Simulation summary

AgCO3 [R-3c]
functional: OFR2
volume: 11.2 Å^3/atom

RhNiAgIn3 [Amm2], (001) in-plane biaxial strain of +1%
functional: DFT-PBEsol
volume: 16.9 Å^3/atom

B4P3Bi [I-42m]
functional: DFT-PBEsol
remark: doubtful
average electronic part of the relative permittivity: 11.81
n_∞ (orientational average): 3.436

B4N2AsSb [P-4m2]
functional: DFT-r2SCAN
k at 589 nm: 0.240
index of refraction at 193 nm: 3.085
k at 193 nm: 2.188

NbWGe [P4/nmm], on the lattice of ZrWGe
functional: vdW-DF2
electronic density of states near the Fermi level (within about 0.2 eV): 0.723 states/eV per atom

MoReGaC [P-3m1]
functional: DFT-r2SCAN
electronic density of states near the Fermi level (within about 0.2 eV): 0.852 states/eV per atom

BaPb2GaO4F [I4/mcm]
functional: PBEsol+D3(BJ)
theoretical minimum direct band gap: 1.921 eV

TaW3Cu2 [Cmmm], uniaxial [010] strain of +3%
functional: MVS
electronic density of states near the Fermi level (within about 0.2 eV): 0.708 states/eV per atom

Y2Al3Si2 [C2/m], (100) in-plane biaxial strain of -1.2%
functional: DFT-HSE06
theoretical E_g: 0.00 eV

Sr3Pb2O7 [Cmcm]
functional: DFT-r2SCAN
formation energy per atom: -2.13 eV atom⁻¹

GeBi2S2Te2 [Pmm2]
functional: DFT-r2SCAN
volume: 31.4 Å^3/atom

B8 BaO, (10-10) in-plane biaxial strain of -2%
functional: PET-MAD-S 1.6 (machine-learned potential)
energy difference ΔE with respect to the unstrained lattice: 6.108 meV per atom
half-trace of the in-plane stress tensor (compression negative): -2.449 GPa

BaAgAl6 [P4/mmm], on the lattice of BaAgZn6
functional: WC
electronic density of states near the Fermi level (within about 0.2 eV): 0.255 states/eV per atom

Rb4NaInLi2Te4 [I-42m]
functional: optB86b-vdW
remark: doubtful: it includes the strain energy of another functional's geometry
formation energy per atom: -0.91 eV atom⁻¹

MgVN2 [P63/mmc], using the MgMoN2 cell parameters
functional: DFT-r2SCAN
theoretical E_g: 0.00 eV

Al2Co3 [R-3m]
functional: RPA@PBEsol
remark: doubtful: it includes the strain energy of another functional's geometry
formation energy per atom: -0.26 eV atom⁻¹

TaS2 [R-3m]
functional: DFT (LDA)
electronic density of states near the Fermi level (within about 0.2 eV): 0.474 states/eV per atom
mean carrier speed at the Fermi energy: 5.467 10⁵ m/s

Na2ZnTiTe4 [I-4]
functional: DFT-PBEsol
m_e*: 0.64 m₀

rhombohedral Bi [R-3m], +1.5% uniaxial strain along [11-20], other dimensions held
functional: MGGAC
theoretical E_g: 0.00 eV
experimental value: unstrained Bi (R-3m): smallest direct gap 0.01 eV (semimetal, gap at L point, approximate)

ScOs2 [Fd-3m], using the NpOs2 cell parameters
functional: DFT-HSE06
theoretical E_g: 0.00 eV
experimental value: unstrained ScOs2 (C14, P63/mmc): band gap 0 eV (a metal, no gap)

Co2NiAl [P4/mmm]
functional: HSEsol
remark: without LO-TO splitting
maximum zone-center phonon frequency (no LO-TO splitting): 348 cm⁻¹

BaLaPSe [R3m]
functional: DFT-r2SCAN
harmonic average of the effective mass of holes over crystal directions: 0.624 m₀

Ir4Zn3Si [I4/mmm]
functional: DFT-HSE06
formation energy per atom: -0.49 eV atom⁻¹

Rh2Cu2Zn [R-3m]
functional: DFT-HSE06
formation energy per atom: -0.01 eV atom⁻¹

FeGeAl [I4mm]
functional: r2SCAN+SOC
electronic density of states near the Fermi level (within about 0.2 eV): 0.186 states/eV per atom
highest spin magnetic moment among all atomic sites: 1.296 μ_B
max. abs. orbital moment on a single atom: 0.022 μ_B

AgCdGaTe2Se [Cc], (100) in-plane biaxial strain of -1.5%
functional: DFT-r2SCAN
energy difference ΔE with respect to the unstrained lattice: 3.682 meV per atom
half-trace of the in-plane stress tensor (compression negative): -1.244 GPa

Ca3Ag2Sn2P4 [P-3m1]
functional: rev-vdW-DF2
electronic density of states near the Fermi level (within about 0.4 eV): 0.162 states/eV per atom

SnS [P21/m], (001) in-plane biaxial strain of +2%
functional: r2SCAN+rVV10
volume: 24.9 Å^3/atom
experimental value: unstrained SnS (Pnma): volume 24.31 Å³/atom (diffraction)

HfPtS4 [C2/m]
functional: GAM
m_e*: 0.42 m₀

C12H12N2S2 [P-1], at 3 GPa
functional: r2SCAN+D3(BJ)
volume: 8.7 Å^3/atom

Al8P5As3 [Amm2], using the Al8P5Sb3 cell parameters
functional: PET-OMat-S (machine-learned potential)
bulk elastic modulus: 49 GPa

TaTiMo5Pd [Immm]
functional: PET-OMat-S (machine-learned potential)
lowest optical-branch frequency at the BZ center (negative for an imaginary mode): 44.63 cm⁻¹